| Compound | Symmetry | System | experiment | Method | Result |
|---|---|---|---|---|---|
| yttrium monoaluminate | R-3c, #167 | - | YAlO3 (Pnma): density 5.37 g/cm³ (298 K, Ce-activated) | GGA-PBE | crystallographic density Dx 5.250 g/cm³; average nearest-neighbour interatomic distance 1.976 Å; a 5.306 Å; unit-cell parameter c 12.76 Å; min. NN distance for Al 1.908 Å |
| MnCrP2S6 | C2, #5 | under biaxial strain of +1.5% in the (001) plane, other dimensions fixed | - | rev-vdW-DF2 | magnetic moment per atom 0.70 μ_B/atom |
| Fe5B2Si | I4/mcm | +1.5% uniaxial strain along [001], other dimensions held | Fe5B2Si (I4/mcm): net moment 1.13 μB/atom (at 5 K, from the magnetisation in 5 T, on a polycrystal) | AM05 | magnetic moment per atom 1.11 μ_B/atom |
| InScLi2I6 | Fm-3m, #225 | - | - | HSE | calculated minimum vertical band gap 2.540 eV |